Compound, Symmetry, System, Method, Remark, Result, experiment
HfZrTi4N6, No. 12, "(100) surface, 9.2 Å thick", DFT (PBEsol), -, surface energy γ 3.0 J/m2, -
NbCrN, No. 129, -, r2SCAN meta-GGA, -, density of states N(E) averaged over approximately EF ± 0.2 eV 0.364 states/eV per atom, -
Ta2NbGe6, No. 21, -, SCAN, -, computed VBM–CBM gap 0.0 eV, -
yttrium niobate, No. 4, "(100) surface, 5.1 Å thick", HSE03, -, EA 3.8 eV, -
Ta5As4, I4/m, -, DFT (PBEsol), -, a-axis lattice constant 9.787 Å; unit-cell parameter c 3.390 Å; mass density 12.32 g/cm^3; average nearest-neighbor distance 2.637 Å; shortest nearest-neighbor distance 2.611 Å, "a = 9.797, c = 3.43 Å (single crystal, diffraction)"
Cs2H4AsPO8, Pm, -, r²SCAN+rVV10, doubtful: the cell and its end members may not have kept one structure, "energy of mixing ΔE_mix (reference states: CsH2AsO4 and CsH2PO4, both in space group P21/m) 2.091 meV per atom", -
Sn4SiGe3, Cm, -, PET-OMat-S (machine-learned potential), -, "energy of mixing ΔE_mix (reference states: SnGe and SnSi, both in space group Imm2) 6.353 meV per atom", -
SnGe2SiO8, No. 12, "Cl atom occupying an O lattice site (Cl_O) (next to 2 Ge and 1 Si), 12.5% Cl substitution", DFT (PBEsol), doubtful, net magnetic moment of the simulation cell (spin only) 0.092 μB; highest spin moment of any atom 0.035 μB, -
HfZrW3Ti3Si8, No. 25, -, WC, doubtful: it includes the strain energy of another functional's geometry, "energy of mixing ΔE_mix (reference states: Zr2W3Ti3Si8 and Hf2W3Ti3Si8, both in space group Pmm2) -0.732 meV per atom", -
In2GaAlN4, No. 156, "(11-20) surface, 6.7 Å thick", DFT (PBE), -, ionization energy 5.4 eV, -
MgAl2O4 spinel, Fd-3m, -, MS2, doubtful: it includes the strain energy of another functional's geometry, formation energy per atom -3.0 eV atom⁻¹, formation enthalpy = -2310.4 kJ/mol (298 K)
B2 AlRh, No. 221, "Mn atom occupying an Al lattice site (Mn_Al), 1/16 substitution", AM05, -, density of states N(E) averaged over approximately EF ± 0.4 eV 0.274 states/eV per atom; spin polarisation in the vicinity of the Fermi level 4.63 %; net magnetic moment of the simulation cell (spin only) 4.562 μB; highest spin moment of any atom 3.656 μB, -
HfZrCl8, No. 3, -, TASK, -, computed VBM–CBM gap 4.6 eV, -
GeSb2Se4, No. 160, "two-dimensional (2D) nanosheet, thickness 1 layer", PET-OMat-S (machine-learned potential), doubtful: it includes the strain energy of another functional's geometry, formation energy per atom -0.2 eV atom⁻¹, -
MgZn2SeTe2, No. 44, "(100) surface, 4.3 Å thick", PBE0@PBE, -, EA 2.5 eV, -
3R-tungsten disulphide, No. 160, -, PBE+D3(BJ), -, average volume per atom 17 Å³/atom, volume = 17.74 Å³/atom (diffraction)